Calculated properties

[SCAN+rVV10] HfTiS4 [C2/c]: cell volume per atom = 21 Å^3/atom
[PET-OMAD-S (machine-learned potential)] Mg2PbS3 [P-3m1], -1% biaxial strain in the (0001) plane: cell volume per atom = 20 Å^3/atom
[r²SCAN] sphalerite zinc(II) selenide, uniaxial strain ∥ [001]: +3%: cell volume per atom = 23 Å^3/atom; vs lab value: unstrained ZnSe (F-43m): volume 22.55 Å³/atom (diffraction)
[r²SCAN] trigonal La3TlZn2 [P-3m1]: cell volume per atom = 28 Å^3/atom
[r²SCAN] tetragonal YZrGe [P4/nmm]: cell volume per atom = 23 Å^3/atom
[N12] trigonal Sc2YAl3N6 [P3m1]: cell volume per atom = 10 Å^3/atom
[r²SCAN] trigonal Cd3BeS2Te2 [P3m1], pressurized to 6 GPa: cell volume per atom = 25 Å^3/atom
[optB86b-vdW] cubic TiAg [Pm-3m]: cell volume per atom = 17 Å^3/atom; vs lab value: TiAg (P4/mmm): volume 17.17 Å³/atom (diffraction)
[r2SCAN-L] tetragonal Ba2Ca4P2SbAs [I4mm]: cell volume per atom = 37 Å^3/atom
[MS0] rhombohedral H4PbNCl3 [R3], pressurized to 4 GPa: cell volume per atom = 17 Å^3/atom
[r2SCAN+D3(BJ)] triclinic Ti3PtS4Se2Te2 [P1]: cell volume per atom = 22 Å^3/atom
[SCAN+rVV10] FeAuNi [I4mm]: cell volume per atom = 13 Å^3/atom
[r²SCAN] rhombohedral perovskite lanthanum aluminum oxide: cell volume per atom = 11 Å^3/atom; vs lab value: volume 10.85 Å³/atom (diffraction)
[rVV10] trigonal WTa2S5Te [P3m1]: cell volume per atom = 21 Å^3/atom
[GGA-PBEsol] LuTaO4 [I41/a]: cell volume per atom = 12 Å^3/atom; vs lab value: LuTaO4 (P2/c): volume 11.92 Å³/atom (diffraction)
[MACE-MPA-0+D3(BJ) (machine-learned potential)] monoclinic Zn2WO4 [C2/c]: cell volume per atom = 14 Å^3/atom